Al4PAsSb2 [P-4m2] by GGA-PBEsol -> calculated minimum direct band gap 0.588 eV
C3 Y2 Zr1 [I4/mmm, no. 139] by WC (remark: doubtful: it includes the strain energy of another functional's geometry) -> ΔH_f -0.3 eV atom⁻¹
NiGa2Se4 [P-42m] by AM05 -> V/N 23 Å^3/atom
SOCl2 [P21/m] by TASK -> calculated minimum direct band gap 4.413 eV
CdIn2SnAs4 [I-42m] by r²SCAN (remark: without LO-TO splitting) -> highest Γ-point phonon frequency 225 cm-1
B1 Mg3 N3 [P63/m, no. 176] by WC -> electron effective mass m* 0.32 mₑ
In2AlGaAs2Sb2 [Pm] by PET-OMAD-S (machine-learned potential) (remark: without LO-TO splitting) -> highest Γ-point phonon frequency 324 cm-1
ordered Mg0.125Hg0.25Zn0.625Se [P3m1, no. 156] by GGA-PBEsol -> ΔH_f -0.6 eV atom⁻¹
NbWIr6 [P-6m2] by GGA-PBEsol -> electrical resistivity at 300 K 13 micro-ohm cm
Cu1 Sn1 Zr1 [P63/mmc, no. 194] by GGA-PBEsol -> lowest q = 0 optical phonon frequency ν_opt (minus sign if imaginary) -67.45 cm-1
Br5 Ca1 Cl1 Re1 [P1, no. 1] by HSE (remark: not the ground state) -> net magnetic moment μ 0.4 Bohr magnetons per atom
ordered KNa0.5Li0.5ZnTe2 [C222, no. 21] by r²SCAN (remark: doubtful) -> reciprocal of the direction-averaged inverse hole effective mass 0.680 mₑ
TiGeSi2O8 [Immm], -1.6% biaxial strain in the (001) plane by GGA-PBEsol -> calculated bandgap 1.6 eV
As1 Li1 Zn1 [R-3m, no. 166] by HSE -> calculated minimum direct band gap 1.682 eV, reciprocal of the direction-averaged inverse hole effective mass 0.228 mₑ; vs lab value: As1 Li1 Zn1 (F-43m): band gap = 1.51 eV (300 K, optical absorption edge)
Ag1 Pd1 Zn1 [I4mm, no. 107] by DFT-LDA -> density of states within about 0.2 eV of the Fermi energy 0.257 states/eV per atom, average v_F 9.676 10⁵ m/s
Be1 Hg1 S3 Zn1 [Imm2, no. 44] by HSE -> lattice constant a 3.750 Å, cell parameter along the b axis 3.759 Å, lattice constant c 16.72 Å, mass per unit volume 5.231 g cm⁻³, mean distance to the closest neighbouring atom 2.283 Å